Calculated properties

| Crystal | Symmetry | Case | measured | Method | Remark | Result |
|---|---|---|---|---|---|---|
| Co2Ni3Zn2Ga2Ge2 | #71 | - | - | r2SCAN | - | cell volume per atom 12.7 A^3/atom |
| BeZnGe2As4 | #112 | - | - | r2SCAN | - | E_f -0.21 eV per atom |
| Ho2Mn2O7 | P21 | - | Ho2Mn2O7 (Fd-3m): saturation moment per atom = 1.218 μB (powder, 5 K, magnetization versus field) | r2SCAN+U | 4f moments left out; the magnetic order is undecided | maximum local magnetic moment 2.57 Bohr magnetons; net magnetization 0.58 T; ferromagnetic stabilization energy relative to the lowest competing magnetic order 0.0 meV per magnetic atom |
| Ti3P-type Ta3Si | - | - | density = 14.11 g/cm³ (PTi3 type) | r2SCAN | - | volumetric mass density 14.12 g cm⁻³; formation energy ΔEcp relative to the most competing phases -22 meV per atom; energy of cohesion 7.62 eV per atom; electronic density of states at the Fermi level N(EF) 0.49 per eV per atom |
| BaY2O4 | P2/m | - | - | r2SCAN | - | cell volume per atom 18.3 A^3/atom |
| TlBO2 | R-3c | - | - | r2SCAN+rVV10 | - | net spin moment 0.00 μB per atom |
| Ba2Sr4AlSiO9F | I-4 | - | - | r2SCAN | - | elastic shear modulus 58 GPa; tensile modulus 145 GPa |
| PdAuSi | #189 | - | - | r2SCAN+rVV10 | - | net spin moment 0.00 μB per atom |
| Rb2Tl2Hf5O12 | #147 | - | - | r2SCAN+rVV10 | - | volumetric mass density 8.31 g cm⁻³; energy of cohesion 6.54 eV per atom |
| ScCoSi | Pnma | (101) surface | - | RPBE | on (101), next to Co, Sc and Si | RPBE energy barrier for dissociative chemisorption of N2(g) 0.07 eV; dissociation barrier of adsorbed N2 (RPBE) 1.03 eV; transition-state energy ETS for dissociative adsorption of N2 with the RPBE functional 0.07 eV; dissociative chemisorption energy of N2 with fragments on neighbouring sites at the RPBE level -0.55 eV |
| trilithium tantalate (Li3TaO4) | #31 | - | Li3TaO4 (alloy, Fm-3m): band gap = 4.65 eV, smallest direct gap = 4.95 eV (diffuse reflectance) | QSGW with the vertex | - | bandgap Eg (QSGW + vertex) 9.05 eV; Eg^dir (QSGW + vertex) 9.27 eV |
| BaTbCuTeS2 | Pnma | - | - | r2SCAN | - | cell volume per atom 25.5 A^3/atom |
| TaWCN | #156 | - | - | r2SCAN | - | volumetric mass density 15.24 g cm⁻³; energy of cohesion 7.75 eV per atom; electronic density of states at the Fermi level N(EF) 0.065 per eV per atom |
| La5Ga3Ti3O18 | #12 | - | - | HSE06 | - | cell volume per atom 12.1 A^3/atom |
| BaBiSbO6 | #149 | - | - | HSE06 | - | calculated bandgap 3.35 eV |
| SrCu2O2 | I41/amd | Rb on Sr's site | - | the study of a defect in HSE06 (with r2SCAN's lattice and size correction) | - | HSE06 acceptor ionisation energy of the defect, measured from the top of the valence band 0.60 eV; distance of the deepest charge transition level from the closer band edge, calculated with HSE06 0.60 eV |
| Na3Li(C2O4)2 | #1 | - | - | r2SCAN+rVV10 | - | volumetric mass density 2.42 g cm⁻³; formation energy ΔEcp relative to the most competing phases 38 meV per atom; energy of cohesion 5.35 eV per atom |
| In2WO4 | #5 | - | - | HSE06 | - | calculated bandgap 2.82 eV |
| CaB6O10 | P213 | - | CaB6O10 (P21/c): density = 2.546 g/cm³ (single crystal, X-ray density, X-ray diffraction) | r2SCAN | - | volumetric mass density 2.37 g cm⁻³; formation energy ΔEcp relative to the most competing phases 53 meV per atom; energy of cohesion 6.66 eV per atom |
| Ca7PtGa16Se16S16 | #3 | - | - | PBEsol | - | net spin moment 0.00 μB per atom |
| La2NdCuAl2O9 | #74 | - | - | r2SCAN | 4f moments left out | maximum local magnetic moment 0.81 Bohr magnetons; net magnetization 0.00 T; ferromagnetic stabilization energy relative to the lowest competing magnetic order -165 meV per magnetic atom |
| TaNb2Au2C2 | #166 | - | - | r2SCAN | - | cell volume per atom 14.4 A^3/atom |
| FeRuAl4 | F222 | - | - | HSE06 | - | calculated bandgap 0.17 eV |
| B3S4Br | #152 | - | - | HSE06 | - | calculated smallest direct band-gap energy Eg,dir 3.96 eV; calculated band gap with SOC 3.96 eV |
| Rh4Pt2Be5 | #107 | - | - | LDA | - | volumetric mass density 11.94 g cm⁻³; electronic density of states at the Fermi level N(EF) 0.56 per eV per atom |
| β-lithium orthoarsenate | - | - | formation enthalpy = -1702 kJ/mol (298 K, Barin's thermochemical tables) | r2SCAN+rVV10 | - | E_f -2.12 eV per atom |
| NiGa16TiSn6O40 | #1 | - | - | r2SCANh | - | cell volume per atom 11.6 A^3/atom |
| Ba7Bi7O18 | #2 | - | - | r2SCAN+U | - | E_f -2.12 eV per atom |
| La4Re6O19 | I23 | - | - | r2SCAN+rVV10 | - | maximum local magnetic moment 0.35 Bohr magnetons; net magnetization 0.00 T; magnitude of the spin polarization at the Fermi level 0.00 %; ferromagnetic stabilization energy relative to the lowest competing magnetic order -5 meV per magnetic atom |
| BaAu2O4 | #62 | - | - | r2SCAN | - | elastic shear modulus 18 GPa; tensile modulus 49 GPa |
| CsZr8Ga2Si4As2 | #65 | - | - | r2SCAN | - | cell volume per atom 20.4 A^3/atom |
| As2Te2S | #166 | - | - | HSE06 | - | band gap Eg of an isolated single layer at the HSE06 level 1.39 eV |